Computed values

the BaPtAuBiSb(010) surface (P21/m) (slab thickness = 9.6 Å) was studied in HSE12s+SOC, where its density of states within about 0.2 eV of the Fermi level equals 0.348 states/eV per atom.
Fe4CoSi (P4/mmm) was studied in MACE-MPA-0 (machine-learned potential), where its lowest optical phonon at the zone centre (negative if imaginary) equals 145.3 cm⁻¹.
A P atom occupying a S lattice site (5-fold site) in Mn2SnS4 (Cmmm) (1-in-16 replacement) was studied in r2SCAN+rVV10, where its calculated widest gap near the Fermi level equals 0.365 eV and its calculated gap between filled and empty levels equals 0.000 eV.
MgLaCuP2 (P3m1) was studied in PBEsol, where its lowest optical phonon at the zone centre (negative if imaginary) equals 101.9 cm⁻¹.
Zr6FeGa2 (P-62m) was studied in HISS, where its density of states within about 0.4 eV of the Fermi level equals 0.801 states/eV per atom.
The (101) surface of CaLaCo4As4 (P4/mmm) (14.8 Å film) was studied in LDA (remark: doubtful: it includes the strain energy of another functional's geometry), where its surface energy equals 1.4 J/m2.
the Ga4AlPSb4(100) surface (Imm2) (slab thickness = 6.4 Å) was studied in PET-OMAD-S (machine-learned potential), where its surface energy equals 0.6 J/m2.
Sr5Si4 (C2/m) was studied in MACE-MPA-0 (machine-learned potential), where its bulk modulus equals 38 GPa.
Y8CoCu3S4 (Cm) was studied in r²SCAN, where its energy of formation equals -1.3 eV/atom.
Hf2CuGe2 (C2/m) was studied in SG4 (remark: doubtful: it includes the strain energy of another functional's geometry), where its energy of formation equals -0.7 eV/atom.
When LuTaO4 (P2/c) is measured, the volume is 11.92 Å³/atom (diffraction). Within r²SCAN, LuTaO4 (lutetium tantalate) (I41/a) is found to have a volume of 12 Å³/atom.
HfCo6Zn5 (Cmmm) was studied in BEEF-vdW (remark: doubtful: it includes the strain energy of another functional's geometry), where its energy of formation equals 0.0 eV/atom.